Computed values

| compound | space group | case | theory | result | expt. |
|---|---|---|---|---|---|
| Ca₂In₂O₅ | C2/c, #15 | - | PBEsol | formation energy -2.1 eV/atom | - |
| GaAl₂N₃ | P3m1, #156 | fixed InAl₂N₃ cell | r2SCANh | theoretical band gap 3.4 eV | GaAl2N3 (alloy, P63mc): band gap = 4.87 eV (film, optical transmittance and reflectance) |
| Nb₂Se₃Te | - | isolated sheet | PBE | lattice constant a 3.513 Å; lattice constant b 6.118 Å; mean distance to the nearest neighbour 2.638 Å; height between the outermost atoms 3.590 Å; shortest distance from Se to its first shell of neighbours 2.596 Å; longest distance from Se to its first shell of neighbours 2.630 Å | - |
| SnGeC₂ | Cm, #8 | (001)-plane biaxial strain: +1% | r2SCAN | lattice constant a 5.940 Å; lattice constant b 10.28 Å; lattice constant c 5.546 Å; density 6.333 g/cm³; mean distance to the nearest neighbour 2.040 Å; shortest distance from Ge to its first shell of neighbours 1.973 Å | - |